Simulation summary

With ωB97M-V//ωB97X-D3(BJ), we obtain for the gas-phase electron-impact dissociative ionization e + SnFCl<sub>2</sub> → SnFCl⁺ + Cl + 2e (remark: not checked against measurements) a 0 K thermochemical threshold energy of 12.14 eV.
With HSE06 ΔSCF on r2SCAN+rVV10 geometries, we obtain for a C atom (in C2H6N; bonded to 3 H and N; C-N 1.44 Å) of reacted Zr(NMe2)4 (split into C6H18N3Zr (on O and Zr) and C2H6N (on Zr)) on bare monoclinic ZrO2(-111) (coverage 0.75 per nm²) (remark: not checked against measurements; other products may be lower) a C 1s binding energy shift with respect to C bound to 3 H and one N in gas-phase TDMAZr of -0.77 eV.
Calculations on MoO2Cl2 adsorbed on a full inhibitor layer of butylphosphonic acid (bound by BuPO3H2 + OH* → PC4H10O3* + H2O; 4.7 per nm²), less one molecule per cell, on amorphous Ta2O5 with 4.7 OH per nm² (1.27 nm² cell, gas at 10 Pa) with transition-state theory on optB88-vdW//r2SCAN+rVV10 (remark: not checked against measurements; one patch of a glass that a learned potential made; the reference layer relaxed to a lower form; the slab has a lower form; with estimated vibrations) yield a common logarithm of the fraction of sites occupied by the intact molecule at equilibrium at 400 °C, disregarding reactions of -4.5.
With transition-state theory on r2SCAN+rVV10, we obtain for the reaction N-H* + SiMe2(nOct)(NMe2) → N-SiMe2(nOct)* + HNMe2 (SiMe2(nOct)(NMe2) = (dimethylamino)dimethyl(octyl)silane) on amorphous Si<sub>3</sub>N<sub>4</sub> with 4.3×10¹⁴ cm⁻² NH<sub>2</sub> and 4.3×10¹⁴ cm⁻² NH (at a gas pressure of 10 Pa, in a 2.33 nm² simulation cell) (remark: not checked against measurements; its edge-sharing tetrahedra may be unusually reactive; one patch of a glass that a learned potential made; the slab has a lower form) an E<sub>a</sub> for desorption of the gaseous product (Arrhenius, 250 °C) of 0.43 eV, a log10(A<sub>des</sub> / s⁻¹) for the gaseous product at 250 °C of 16.9 and a common logarithm of k<sub>des</sub> in s⁻¹ for the volatile product at 250 °C of 12.8.
Calculations on one V atom on a free-standing 1H-MoS<sub>2</sub> monolayer with an S tetravacancy, two adjacent sites vacant in both the top and bottom faces with RPBE on r2SCAN+rVV10 geometries (remark: the same calculation in r2SCAN+rVV10 missed its lab check) yield an adsorption energy at the most stable site, relative to the isolated atom (positive = bound) of 4.36 eV, a transition-state energy relative to the isolated atom, for passage through the sheet of -2.41 eV, a most favourable site energy, adatom on the perfect sheet taken as zero of -2.35 eV and an energy of the penetration transition state referenced to the adatom on the pristine sheet of -0.39 eV.
With scalar-relativistic r2SCAN, we obtain for the isolated neutral Cr–Y diatomic system (b = 0 trajectory on the lowest electronic state found, as a function of relative translational energy) (remark: not checked against measurements) a turning-point distance for a collision energy of 1 eV of 1.809 Å, a turning-point distance for a collision energy of 3 eV of 1.672 Å, a turning-point distance for a collision energy of 10 eV of 1.480 Å, a turning-point distance for a collision energy of 30 eV of 1.267 Å, a turning-point distance for a collision energy of 100 eV of 1.020 Å and a turning-point distance for a collision energy of 300 eV of 0.803 Å.
With r²SCAN, we obtain for an In atom (bonded to 6 O; 3.38 Å from the defect) at interstitial H (charge -1; as H on metal; nearest metals Ga at 1.6 Å, In at 2.0 Å, Ga at 2.9 Å, Ga at 3.1 Å and Ga at 3.1 Å) in low-density a-InGaZnO<sub>4</sub> (ρ = 5.24 g/cm³) (remark: such values missed their lab check, which had only other elements; a learned potential made the glass; usually not the lowest form at this charge) a ¹¹⁵In nuclear quadrupole coupling constant (C_Q) of -245 MHz and an EFG asymmetry parameter η of 0.28.
In experiments on ScAu2In (Fm-3m), a = 6.692 Å (diffraction). Calculations on Heusler ScAu<sub>2</sub>In with GGA-PBEsol yield a lattice parameter a of 6.686 Å.
With r²SCAN, we obtain for the H_i-N_i defect pair in cubic Cu (Fm-3m) (supercell of 108 sites, pair distance 3.57 Å, 1 shared host neighbour, H with 6 and N with 6 neighbouring Cu) a relaxation volume change ΔV<sub>rel</sub> on pairing of 0.2 Å³, a largest shift in position of any host atom of 0.14 Å, a Bader charge on H of -0.27 e, a minimum H-Cu distance of 1.68 Å, a Bader charge on N of -1.21 e and a minimum N-Cu distance of 1.90 Å.
Calculations on Si on Ca's site in CaSi2 (R-3m) with PBEsol + dilute-defect thermodynamics with r2SCAN vibrations (remark: not checked against measurements) yield a log10 of the equilibrium defect site fraction (per lattice site) at 400 °C, on-stoichiometry of -8.2, a log10 of the equilibrium defect concentration per lattice site at 400 °C with 0.2 at.% excess Ca of -23.1 and a log10 of the equilibrium defect concentration per lattice site at 400 °C with 0.2 at.% excess Si of -2.7.
Calculations on a Ga atom (bonded to 4 O; 3.28 Å from the defect) at interstitial H (charge -1; as H on metal; nearest metals Zn at 1.7 Å, Zn at 1.9 Å, Ga at 2.4 Å, Ga at 3.2 Å and Zn at 3.3 Å) in amorphous Ga-Zn mixed oxide with a molar Ga-to-Zn ratio of 1:1 with r²SCAN (remark: not checked against measurements; a learned potential made the glass; usually not the lowest form at this charge; without the cell's charged background, about 0.2 eV higher per unit of positive charge; with the core hole its sign may differ) yield an initial-state Ga 1s core-level binding energy shift relative to the Ga average in the defect-free film of 0.04 eV and a defect-induced initial-state shift in the Ga 1s binding energy of the same atom of -0.03 eV.
With RPBE//r2SCAN+rVV10, we obtain for the reaction O-H* + SiHMe(OEt)2 → O-SiHMe(OEt)* + EtOH (first ligand exchange) on amorphous SiO<sub>2</sub> with a surface OH concentration of 4.1 per nm² (periodic surface cell, 1.45 nm²) (remark: not checked against measurements; one patch of a glass that a learned potential made) an adsorption energy before reaction, E(adsorbed) − E(separated) of 0.00 eV, an energy of reaction between isolated reactants and isolated products of -0.09 eV, an energy of reaction from isolated reactants to isolated products, at the best site identified of -0.26 eV, a reaction energy excluding product desorption (separated reactants to adsorbed products) of 0.10 eV and a product desorption energy of -0.19 eV.
Calculations on a Zn atom (neighbours O at 1.89, 2.01, 2.02, 2.07 and 2.41 Å; nearest metal Zn at 2.72 Å; 4.25 Å from the defect) at an O vacancy (charge +1; the missing O was bonded to 2 Ga and 1 Zn; nearest metals Ga at 1.6 Å, Zn at 2.6 Å, Ga at 2.7 Å, Ga at 2.9 Å and Ga at 3.1 Å) in a-InGaZnO (In:Ga:Zn = 1:2:1) with LAK on r2SCAN geometries (remark: a learned potential made the glass; this form is never the stable one in HSE06) yield an atomic s spin population ρ<sub>s</sub> in the PAW sphere of 0.002 electrons, a n<sub>p</sub>↑ − n<sub>p</sub>↓ within the atomic PAW sphere of 0.001 electrons and a d-projected spin population within the atomic PAW sphere of 0.001 electrons.
Calculations on a C atom (bonded to 3 H and N; C-N 1.45 Å; one of 4 alike) of intact adsorbed HfCp(NMe2)3 on 0.25 ML O(fcc)/Ir(111)-(2×2) (coverage 0.98 × 10¹⁴ cm⁻²) with RPBE ΔSCF on r2SCAN+rVV10 geometries (remark: not checked against measurements; the hole is probably overscreened in this small cell; a charge-transfer final state, so the main line may lie higher) yield a ΔE<sub>B</sub>(C 1s) relative to gas-phase CpHf(NMe2)3 (C bound to 3 H and N), with Φ of the adsorbate-free surface added to the adsorbate's E<sub>B</sub> of 0.36 eV.
Calculations on zinc at a substitutional site next to boron at a substitutional site (Zn<sub>Si</sub>–B<sub>Si</sub>) in Si (charge 0, spin 1/2, about Cs symmetry, nucleus: Si with 3 Si at 2.32 to 2.36 Å and 1 Zn at 2.42 Å, with the most spin, mean of 2 alike) with DD-PBE0 on HSE06 geometries (remark: the ground state is unsure; probably depends on the cell's size; the isotropic part lacks core polarization) yield a Si-29 contact hyperfine constant of -39.8 MHz and a ²⁹Si anisotropic HFCC A<sub>aniso</sub> (A∥ = A<sub>iso</sub> + 2A_aniso) of -17.8 MHz.
With r2SCAN+rVV10//rev-vdW-DF2, we obtain for the reaction Mo(CH2CHCH2)Cp(CO)2* → Mo(cyclo[CCHCHCHCH])(CH2CHCH2)(CO)2* + H* on Mo(110) precovered with 1.7 (Cp) per nm² (cell cross-section 1.75 nm^2) (remark: the same calculation in rev-vdW-DF2 missed its lab check on clean surfaces' barriers) an energy of the activated complex relative to the reactant in the gas phase of -4.45 eV and a transition-state destabilisation relative to the clean surface, both energies referenced to the gas (positive = less stable) of 0.19 eV.
With r2SCAN+rVV10, we obtain for wurtzite GaN containing 8.33 at.% scandium relative to total cations (biaxially strained (-3%) (0001) film, single Ga<sub>44</sub>Sc<sub>4</sub>N<sub>48</sub> SQS, coherent polarization reversal through the layered hexagonal phase) (remark: not checked against measurements) a ΔE<sub>sw</sub> (switching barrier) of 658.1 meV per formula unit and an E<sub>reversed</sub> − E<sub>initial</sub> (dopants fixed in place) of -0.1 meV per formula unit.
Calculations on diffusion of interstitial fluorine in cubic Pt (Fm-3m) (in 1 bar HF + 1 bar H<sub>2</sub>, dilute limit assumed, compound phases excluded) with PBEsol + harmonic transition-state theory on rescaled r2SCAN geometries and vibrations (remark: not checked against measurements; run without spin, though r2SCAN would give the crystal moments) yield a base-10 logarithm of the permeability in atoms per meter per second at 100 °C of -67.2, a base-10 logarithm of the permeability in atoms per meter per second at 400 °C of -29.1 and a base-10 logarithm of the permeability in atoms per meter per second at 800 °C of -11.4.
With r²SCAN, we obtain for an isolated 1.07 nm thick (111) slab of cubic NiAl (Pm-3m) (13 atomic layers, Al-terminated on both sides, ordered O adlayer of 7.1 atoms/nm² on the top surface, T = 300 K, transport along [1-21]) (remark: not checked against measurements) a ballistic conductance divided by width (G<sub>b</sub>/W) of 6.79 G₀/nm, a ballistic conductance per unit cross-sectional area of 0.490 ×10¹⁵ S/m², a ballistic conductance per unit area normalised by its bulk value of 0.468, a σ/σ<sub>bulk</sub> in the constant relaxation time approximation with τ = τ<sub>bulk</sub> of 0.382 and a ballistic conductance normalised by that of the bare film for the same transport direction of 0.722.
With LAK on r2SCAN geometries, we obtain for an In atom (neighbours O at 2.08, 2.10, 2.13 and 2.20 Å; nearest metal Ga at 3.16 Å; 2.15 Å from the defect) at an O vacancy (charge +1; the missing O was bonded to 1 In and 2 Ga; nearest metals Ga at 1.7 Å, In at 2.1 Å, Ga at 2.5 Å, In at 3.1 Å and Ga at 3.6 Å) in amorphous In-Ga oxide (In:Ga = 1:2) (remark: a learned potential made the glass; this form is never the stable one in HSE06) an atomic s spin population ρ<sub>s</sub> in the PAW sphere of 0.047 electrons, a n<sub>p</sub>↑ − n<sub>p</sub>↓ within the atomic PAW sphere of 0.046 electrons and a d-projected spin population within the atomic PAW sphere of 0.009 electrons.
With r²SCAN, we obtain for Si (Fd-3m) with Ga on 0.463% of the Si sites (2.3×10²⁰ cm⁻³) (periodic array of neutral dopants, at the undoped r2SCAN lattice) (remark: not checked against measurements) a difference in Fermi level depth in the valence band (with SOC minus without, undoped host, rigid bands, equal hole count) of 0.015 eV.
With LAK ΔSCF on r2SCAN geometries, we obtain for an In atom (with a share of the trapped electrons; neighbours O at 2.04, 2.18 and 2.31 Å; nearest metal In at 2.71 Å; 3.06 Å from the defect) at interstitial H (charge -1; as a hydroxyl; nearest metals Zn at 2.2 Å, In at 2.6 Å, Zn at 2.9 Å, In at 3.1 Å and In at 3.1 Å) in amorphous In-Zn mixed oxide with a molar In-to-Zn ratio of 2:1 (remark: not checked against measurements; a learned potential made the glass; the structure isn't a minimum in HSE06; it may ionize in a larger cell; metals trap two of the electrons, and in HSE06 such forms are almost never as stable as charge +1; includes a lasting rearrangement of the glass; without the cell's charged background, about 0.2 eV higher per unit of positive charge) an In 3d chemical shift in binding energy, referenced to the average of all In sites in the defect-free film of -0.15 eV.
With r²SCAN, we obtain for the structure with 7 atomic layers of bcc tantalum (110) sandwiched between fcc iridium (111) leads (layers given from bottom to top, coincidence supercell of 6:5:6 surface cells, strain ≤ 0.9%, close-packed directions rotated by 19° then 19° from one crystal to the next, leads in twin orientation) (remark: an idealized interface) an interfacial separation between Ta and the underlying Ir of 2.30 Å and a shortest Ir–Ta bond length between the bottom Ir and the Ta film of 2.51 Å.
With ωB97M-V/SMD//B3LYP-D4, we obtain for the transition state in the aqueous cleavage of the Sn-O bond of Sn(OH)3-OSn(OH)3 (a cluster model of SnO2) by acid hydrolysis with H3O⁺ (3 further explicit waters, etchant at 1 mol/L, hydrolysis; at this point: Sn-O breaks) a Sn-O Wiberg bond order (bond to the leaving group) of 0.05, an IAO partial charge of the central Sn of 2.01 e and an IAO charge on the leaving O of -0.87 e.